Simulation summary

| Formula | Space group | System | Functional | Remark | Result | experiment |
|---|---|---|---|---|---|---|
| LaYPdZn | F-43m | - | SOGGA | - | electronic density of states near the Fermi level (within about 0.2 eV) 0.715 states/eV per atom; average v_F 3.854 10⁵ m/s; polycrystalline shear modulus in the Voigt-Reuss-Hill approximation 21.37 GPa; E_Hill 58.47 GPa; elastic modulus C11 98.90 GPa; elastic modulus C12 61.41 GPa | - |
| V7Ge | Pm-3 | - | rVV10 | - | electronic density of states near the Fermi level (within about 0.2 eV) 1.004 states/eV per atom | - |
| RhPd5 | P4/mmm | -3% (100) biaxial strain | r²SCAN+D3(BJ)-ATM | - | electronic density of states near the Fermi level (within about 0.2 eV) 1.730 states/eV per atom; energy relative to the unstrained structure 22.25 meV per atom; mean biaxial stress (tension positive) -7.851 GPa | - |
| D022 VNi3 | - | +1.5% (001) biaxial strain | GGA-PBEsol | - | electronic density of states near the Fermi level (within about 0.2 eV) 0.663 states/eV per atom; average v_F 2.696 10⁵ m/s; energy relative to the unstrained structure 4.951 meV per atom; mean biaxial stress (tension positive) 4.791 GPa | - |
| HfCoGe2 | P4/nmm | - | LDA (VWN) | - | electronic density of states near the Fermi level (within about 0.2 eV) 0.531 states/eV per atom | - |
| BaMn2Sb2 | I4/mmm | ε_[100] = +1%, uniaxial | LDA | not the ground state | electronic density of states near the Fermi level (within about 0.2 eV) 1.067 states/eV per atom; near-E_F spin polarization -29.39 %; largest atomic spin magnetic moment 3.144 Bohr magnetons | unstrained BaMn2Sb2 (tetragonal ThCr2Si2-type, I4/mmm): ordered moment 3.83 μB (single crystal, for Mn, 6 K, single-crystal neutron diffraction) |
| MgScPtRh | F-43m | - | HISS | doubtful | electronic density of states near the Fermi level (within about 0.2 eV) 0.259 states/eV per atom | - |
| rock salt TaC | Fm-3m | ε_[110] = +1.5%, uniaxial | r²SCAN+SOC | - | electronic density of states near the Fermi level (within about 0.2 eV) 0.304 states/eV per atom; average v_F 9.801 10⁵ m/s; intraband plasma frequency ω_p (isotropic average) 8.361 eV; direction-averaged ρλ 7.055 10⁻¹⁶ Ω m²; energy relative to the unstrained structure 3.502 meV per atom; uniaxial tensile stress (negative in compression) 6.966 GPa | unstrained TaC (Fm-3m): plasma energy 7.9 eV (fit to optical phase data) |
| Ta5Si | Cmmm | - | r²SCAN+SOC | - | electronic density of states near the Fermi level (within about 0.2 eV) 0.649 states/eV per atom | - |
| TiRhAl2 | P-6m2 | - | LDA | - | electronic density of states near the Fermi level (within about 0.2 eV) 0.809 states/eV per atom; average v_F 3.351 10⁵ m/s; polycrystalline shear modulus in the Voigt-Reuss-Hill approximation 75.97 GPa; E_Hill 194.1 GPa; elastic modulus C11 210.9 GPa; elastic modulus C12 86.40 GPa | - |
| ScPd6Sb | P4/mmm | - | TASK | - | electronic density of states near the Fermi level (within about 0.2 eV) 0.330 states/eV per atom | - |
| Cu7Al | P-6m2 | - | r²SCAN | doubtful | electronic density of states near the Fermi level (within about 0.2 eV) 0.225 states/eV per atom | - |
| YCo4Ga | F-43m | - | r²SCAN | - | electronic density of states near the Fermi level (within about 0.2 eV) 1.096 states/eV per atom; near-E_F spin polarization -49.51 %; largest atomic spin magnetic moment 1.825 Bohr magnetons | YCo4Ga (alloy, P6/mmm): ordered moment 1.6 μB (for Co, 2 K, powder neutron diffraction) |
| Nb3Ni | Pm-3n | - | LDA | - | electronic density of states near the Fermi level (within about 0.2 eV) 1.118 states/eV per atom | - |
| MoNi2 | Cmcm | - | LDA | - | electronic density of states near the Fermi level (within about 0.2 eV) 0.819 states/eV per atom | - |
| Zr2PdPtCu2In2 | P-4m2 | - | HSE | - | electronic density of states near the Fermi level (within about 0.2 eV) 0.282 states/eV per atom | - |
| Mn2InGe | P4/mmm | - | SCAN+rVV10 | doubtful: it relaxed to a cell whose proportions differ from the given one's by over 8% | electronic density of states near the Fermi level (within about 0.2 eV) 0.634 states/eV per atom; average v_F 4.290 10⁵ m/s; near-E_F spin polarization -38.87 %; largest atomic spin magnetic moment 3.476 Bohr magnetons | - |
| Fe2C | I4/mcm | - | r²SCAN | - | electronic density of states near the Fermi level (within about 0.2 eV) 0.723 states/eV per atom; near-E_F spin polarization -9.90 %; largest atomic spin magnetic moment 2.375 Bohr magnetons | - |
| Ta4W2Ru3 | P-3m1 | - | r²SCAN+SOC | - | electronic density of states near the Fermi level (within about 0.2 eV) 0.868 states/eV per atom | - |
| BaMgPd2Cd2 | P-3m1 | with the lattice vectors of BaMgPd2Zn2 | GGA-PBEsol | - | electronic density of states near the Fermi level (within about 0.2 eV) 0.377 states/eV per atom | - |
| SrMo2Si2C | P4/mmm | +3.6% [100]/[001] shear strain | HSE | - | electronic density of states near the Fermi level (within about 0.2 eV) 0.275 states/eV per atom; energy relative to the unstrained structure 6.343 meV per atom; shear stress 3.462 GPa | - |
| TaPt2S3Se3 | P3m1 | [1-100] axis strained by -2.4%, remaining dimensions unchanged | rVV10 | - | electronic density of states near the Fermi level (within about 0.2 eV) 0.272 states/eV per atom; energy relative to the unstrained structure 5.650 meV per atom; uniaxial tensile stress (negative in compression) -3.664 GPa | - |
| BaGe2 | P-3m1 | - | r²SCAN | - | electronic density of states near the Fermi level (within about 0.2 eV) 0.095 states/eV per atom | - |
| RuPdP | P4/nmm | with the lattice vectors of CoPdP | mBEEF | - | electronic density of states near the Fermi level (within about 0.2 eV) 0.688 states/eV per atom | - |